Calculated properties

orthorhombic beryllium silicon nitride in Pna2<sub>1</sub>, #33 was studied in BLYP, where its mean atomic volume equals 8.6 A^3/atom. In the lab, it shows a volume of 8.36 Å³/atom (diffraction).